First-principles data

r2SCAN+rVV10 run on PtTe in No. 166, biaxially strained by -0.8% in the (0001) plane finished: calculated energy band gap = 0.00 eV; vs experiment: unstrained PtTe (R-3m): band gap 0 eV (a metal, no gap)
r2SCAN-L run on Ga6N2P3As in No. 156 finished: calculated energy band gap = 0.00 eV